Computed values

When MgZnSSe in P3m1 (-1.5% biaxial strain in the (0001) plane, other dimensions held) is calculated with DFT-PBEsol, the energy relative to the unstrained cell is 5.147 meV/atom and the mean in-plane stress, positive in tension is -2.180 GPa.
When TlSbO3 in R-3 is calculated with DFT-PBEsol (remark: doubtful), the lattice constant c is 21.45 Å. Experimentally, it has a = 5.315, c = 21.514 Å (powder, X-ray diffraction).